Simulation summary

akimotoite (MgSiO3)
functional: LDA
atomic volume: 8.6 Å^3/atom
observed: volume = 8.75 Å³/atom (diffraction)

orthorhombic Li2 Rb2 Te4 Zr1 in C222, orthorhombic
functional: LDA
hole eff. mass (directional harmonic avg.): 0.545 m_0

trigonal Ga3 N6 Sc2 Y1 in P-3m1, trigonal
functional: r2SCAN
E_f: -1.05 eV/atom

tetragonal Al1 Cu2 La1 Mg1 in I-4m2, tetragonal
functional: PET-OMat-S (machine-learned potential)
elastic stiffness coefficient c44: 31.76 GPa
Poisson's ratio (Voigt–Reuss–Hill average): 0.383

Ge4Se3S in Cm
functional: PBEsol
E_f: -0.14 eV/atom

monoclinic ordered Al0.5In0.5P0.25As0.75 in C2/m, monoclinic, (001) biaxial strain, ε = +3.6%
functional: BLYP
calculated electronic band gap: 0.00 eV

orthorhombic Pd3 Sn1 in Pmmn, orthorhombic, with the lattice vectors of Ag3Sn
functional: PET-OMAD-S (machine-learned potential)
lowest zone-centre optic mode frequency (negative when imaginary): 53.30 cm^-1

tetragonal Hg1 Mg2 Zr2 in I4/mmm, tetragonal
functional: revTPSS
calculated electronic band gap: 0.00 eV

VIr2Rh in P4/mmm, +1% biaxial strain in the (110) plane
functional: BEEF-vdW
electronic DOS in a window of about ±0.2 eV centered on the Fermi energy: 0.596 states/eV per atom
average Fermi velocity: 4.585 10⁵ m/s
strain-induced change in total energy: 5.313 meV atom⁻¹
avg. in-plane stress (+ = tension): 6.066 GPa

hexagonal Cu1 Ni1 Sb2 Sr2 in P-6m2, hexagonal
functional: SevenNet-l3i5 (machine-learned potential)
compression modulus: 53 GPa

Rb4PbP2 in R-3m
functional: MACE-MPA-0 (machine-learned potential)
compression modulus: 11 GPa

tetragonal Cu1 Rb1 S1 in I4/mmm, tetragonal, initial space group I4/mmm
functional: PET-OMAD-S+D3(BJ) (machine-learned potential)
E_f: -0.68 eV/atom